Computed values

Within DFT-LDA, chromium monoantimonide (Cmcm) (remark: doubtful: it includes the strain energy of another functional's geometry) is found to have an E_f of 0.25 eV per atom. Experiment gives CrSb (P63/mmc) a formation enthalpy of -5.999 kJ/mol (powder, 298 K, high-temperature direct synthesis calorimetry).

GeInSbSe4 (I-4m2) was studied in r2SCAN meta-GGA (remark: doubtful: it includes the strain energy of another functional's geometry), where its E_f equals -0.26 eV per atom.

Re2Pt2S7Se (P3m1) was studied in PBE+D3(BJ), where its E_f equals -0.08 eV per atom.

magnesium vanadium iridium carbide (Mg2VIr5C2) (P4/mbm) was studied in GGA-PBE, where its E_f equals 0.02 eV per atom.

W3NbS4Se4 (Pm) was studied in PBE+D3(BJ), where its E_f equals -0.82 eV per atom.

Within SCAN, In2TeS (R-3m) (remark: doubtful: it includes the strain energy of another functional's geometry) is found to have an E_f of -0.39 eV per atom.

Within GGA-PBEsol, intermetallic Co3Pt2Ni3 (P4mm) is found to have an E_f of -0.07 eV per atom.

hafnium iron boride (HfFeB) (P-62m) was studied in r2SCAN meta-GGA (remark: doubtful: it includes the strain energy of another functional's geometry), where its E_f equals -0.47 eV per atom.

Within DFT-LDA, TiMoCo2 (Cmmm) is found to have an E_f of -0.19 eV per atom.

calcium iron silicide (Ca2FeSi3) (P6/mmm) was studied in GGA-PBE, where its E_f equals 0.50 eV per atom.

L21 AlRu2Ta was studied in GGA-PBEsol, where its E_f equals -0.71 eV per atom.

Within GGA-PBE, Mg6CuS7 (R-3m) is found to have an E_f of -1.19 eV per atom.

Within PBE+D3(BJ), CSiO4 (C2221) (remark: doubtful: it includes the strain energy of another functional's geometry) is found to have an E_f of -1.84 eV per atom.

W2SnHfN4O4 (Cm) was studied in GGA-PBEsol, where its E_f equals -1.37 eV per atom.

Ba3ZrTi2O9 (Amm2) was studied in revTPSS (remark: doubtful: it includes the strain energy of another functional's geometry), where its E_f equals -3.22 eV per atom.

Within MACE-MPA-0+D3(BJ) (machine-learned potential), Li2Bi2SO3 (Imm2) is found to have an E_f of -1.35 eV per atom.

AlBP2 (P3m1) was studied in rev-vdW-DF2, where its E_f equals 0.00 eV per atom.

calcium hafnium lead carbide (Ca3Hf3Pb2C2) (P-4m2) was studied in r2SCAN meta-GGA, where its E_f equals -0.36 eV per atom.

Within DFT-LDA, scandium barium bismuth oxide (ScBa2BiO6) (P4/mmm) is found to have an E_f of -2.75 eV per atom.

RuBiO3 (Pm-3m) was studied in GGA-PBE (remark: doubtful), where its E_f equals -0.65 eV per atom.

zinc tin diarsenide (P-4m2) was studied in GGA-PBEsol (remark: doubtful: it includes the strain energy of another functional's geometry), where its E_f equals -0.14 eV per atom. Experimentally, ZnSnAs2 (I-42d) has a formation enthalpy of -58.6 kJ/mol.

NiCoGeSi (Pmm2) was studied in GGA-PBE (remark: doubtful: it includes the strain energy of another functional's geometry), where its E_f equals -0.23 eV per atom.

Within r2SCAN meta-GGA, W2Co (Fmmm) (remark: doubtful: it includes the strain energy of another functional's geometry) is found to have an E_f of 0.19 eV per atom.

Within GGA-PBE, lanthanum copper zirconium oxide (LaCuZr2O6) (P4/mmm) is found to have an E_f of -2.73 eV per atom.

Within GGA-PBEsol, lithium nickel titanium sulfide (Li2NiTiS4) (P2/m) is found to have an E_f of -1.09 eV per atom.

Within PET-OMat-S (machine-learned potential), Heusler MnFe2Al (Fm-3m) (remark: not the ground state) is found to have an E_f of -0.21 eV per atom.

Within MACE-MPA-0 (machine-learned potential), SnSi3O8 (Immm) is found to have an E_f of -2.42 eV per atom.

Within GGA-PBE, antiperovskite tetrairon mononitride (FM) is found to have an E_f of -0.05 eV per atom. Experiment gives Fe4N (Pm-3m) a formation enthalpy of -10.67 kJ/mol (298 K).

Within GGA-PBE, platinum monosilicide (Pm-3m) is found to have an E_f of -0.21 eV per atom. Experiment gives PtSi (Pnma) a formation enthalpy of -120 kJ/mol (298.15 K).

hafnium titanium nickel silicide (HfTiNiSi2) (I-4m2) was studied in GGA-PBE (remark: doubtful: it includes the strain energy of another functional's geometry), where its E_f equals -0.54 eV per atom.

Within GGA-PBEsol, Ag2Sb8O21 (C2/m) is found to have an E_f of -1.18 eV per atom.

intermetallic AgCu2Bi (F-43m) was studied in r2SCAN meta-GGA, where its E_f equals 0.38 eV per atom.